{"formula": "MnP-type PtSi", "xc": "r2SCAN", "volume [Å³ per atom]": 15.1, "experiment": "volume = 14.95 Å³/atom (diffraction)"}
{"formula": "CaZrPd4P4", "sg": "C2/m, monoclinic", "case": "-1% biaxial strain in the (100) plane", "xc": "r2SCAN", "volume [Å³ per atom]": 16.0}
{"formula": "HfSnO4", "sg": "Cmmm, orthorhombic", "case": "at 7.5 GPa", "xc": "PET-OMat-S (machine-learned potential)", "volume [Å³ per atom]": 12.2}
{"formula": "Ta2CoCu", "sg": "P4/mmm", "xc": "PBEsol", "volume [Å³ per atom]": 14.0}
{"formula": "PbMgSSe", "sg": "R3m, rhombohedral", "xc": "PBEsol", "volume [Å³ per atom]": 29.2}
{"formula": "MgZn4S4Se", "sg": "R3m, rhombohedral", "case": "-0.75% biaxial strain in the (10-10) plane", "xc": "PBEsol", "volume [Å³ per atom]": 20.3}
{"formula": "W3MoGe3Si5", "sg": "Cm, monoclinic", "case": "-0.8% uniaxial strain along [001]", "xc": "CHGNet 0.3.0 (machine-learned potential)", "volume [Å³ per atom]": 14.5}
{"formula": "Sc5Al2P7", "sg": "C2/m, monoclinic", "case": "+2% biaxial strain in the (010) plane", "xc": "r2SCAN", "volume [Å³ per atom]": 18.8}